With PET-OMat-S (machine-learned potential), we obtain for hexagonal Cu3Al (space group P6_3/mmc) an energy of formation of -0.19 eV per atom. As measured, Cu3Al (phase not stated) has a formation enthalpy of -16.8 kcal/mol (298 K). With HSE, we obtain for orthorhombic Sn2Si2CGe3 (space group Amm2) (at a pressure of 4 GPa) a density of states within about 0.2 eV of the Fermi level of 0.069 states/eV per atom. With PET-OMAD-S (machine-learned potential), we obtain for MoPt2-type WPt2 a lowest optical phonon at the zone centre (negative if imaginary) of 109.6 cm⁻¹. With HSE, we obtain for orthorhombic Mg2Zn2S3Te (space group Cmmm) (lattice parameters set to Mg2Cd2S3Te values) a lowest optical phonon at the zone centre (negative if imaginary) of -141.7 cm⁻¹. Calculations on monoclinic Sr5MgO6 (space group C2/m) with MACE-MPA-0 (machine-learned potential) (remark: without LO-TO splitting) yield a top optical phonon of 432 cm⁻¹. With GGA-PBEsol, we obtain for ilmenite-type ZnTiO3 (space group R-3) a lattice constant a of 5.068 Å, a lattice constant c of 13.84 Å, a density of 5.218 g/cm³ and a mean distance to the nearest neighbour of 1.902 Å. When it is measured, a = 5.08, c = 13.933 Å (ilmenite) and the density is 5.16 g/cm³. Calculations on rhombohedral Nb2PdC (space group R-3m) with r²SCAN yield an energy of formation of -0.49 eV per atom. Calculations on rhombohedral La4Ti3O12 (space group R-3) ((11-20) biaxial strain, ε = -1.2%) with r²SCAN yield a lattice constant c of 25.90 Å, a density of 6.421 g/cm³, a mean distance to the nearest neighbour of 2.013 Å, a shortest distance from Ti to its first shell of neighbours of 1.853 Å, a longest distance from Ti to its first shell of neighbours of 2.106 Å and a strain normal to the (11-20) plane of 0.861 %. As measured, unstrained La4Ti3O12 (R-3) has a = 5.561, c = 26.24 Å (diffraction). With GGA-PBEsol, we obtain for SrRhSn (space group P4/nmm) (+3% uniaxial strain along [110], other dimensions held) (remark: without LO-TO splitting) a top optical phonon of 188 cm⁻¹. Calculations on ScAgSSe (space group R3m) with LDA yield a hole mass (harmonic mean over directions) of 0.339 m_e. With PET-OMat-S (machine-learned potential), we obtain for tetragonal Ta4MnCo (space group I422) an elastic constant C44 of 64.12 GPa, a Poisson's ratio (Hill average) of 0.380, a longitudinal speed of sound in a polycrystal of 4.364 km/s, a transverse speed of sound in a polycrystal of 1.923 km/s and an elastic Debye temperature of 257.5 K. With PET-OMAD-S (machine-learned potential), we obtain for Ba2AuP (space group Fm-3m) a volume of 29.2 Å³ per atom. Calculations on monoclinic Cu2HgSnSe2STe (space group Cm) with PET-MAD-S 1.6 (machine-learned potential) yield a transverse speed of sound in a polycrystal of 1.769 km/s and an elastic Debye temperature of 202.0 K. With PET-MAD-S 1.6+D3(BJ) (machine-learned potential), we obtain for tetragonal SNF (space group P-42_1c) (at a pressure of 1 GPa) (remark: without LO-TO splitting) a top optical phonon of 1154 cm⁻¹. Calculations on trigonal Sr2MgS3 (space group P-3m1) with r²SCAN0+SOC yield a volume of 23.8 Å³ per atom. Calculations on orthorhombic Ga2Al2P3Sb (space group Cmm2) with r²SCAN yield an energy of formation of -0.47 eV per atom. With GGA-PBEsol, we obtain for NaIn2SbTe2 (space group I-4m2) an elastic constant C33 of 39.27 GPa, an elastic constant C44 of 3.30 GPa, a Poisson's ratio (Hill average) of 0.387, a longitudinal speed of sound in a polycrystal of 2.794 km/s, a transverse speed of sound in a polycrystal of 1.200 km/s and an elastic Debye temperature of 121.2 K. Calculations on trigonal ScAgSe2 (space group P3m1) with RPA@r²SCAN yield an energy of formation of -1.23 eV per atom. Calculations on tetragonal TaRu2Si (space group P4/mmm) with GGA-PBEsol yield a bulk modulus of 280 GPa. With r²SCAN, we obtain for tetragonal Ba2Sr2Cd4Si3Ge (space group I4mm) (lattice parameters set to Ba2Sr2Mg4Si3Ge values) a density of states within about 0.4 eV of the Fermi level of 0.165 states/eV per atom. Calculations on rutile MgF2 (space group P4_2/mnm) (+1.5% shear deformation between [001] and [110]) with GGA-PBEsol (remark: without LO-TO splitting) yield a top optical phonon of 507 cm⁻¹. As measured, unstrained MgF2 (rutile, P42/mnm) has a highest zone-centre phonon of 511.2 cm⁻¹ (single crystal, 300 K, Raman spectroscopy). Calculations on 3R-MoSe2 with r²SCAN yield a computed smallest direct gap of 1.563 eV. Experimentally, MoSe2 (P63/mmc) has a smallest direct gap of 1.54 eV (spectroscopic ellipsometry). With rMS-RPBEl, we obtain for trigonal KGaPH (space group P3m1) a computed smallest direct gap of 2.019 eV. Calculations on tetragonal Ba2PtSe (space group P4/mmm) with GGA-PBEsol yield a volume of 33.1 Å³ per atom.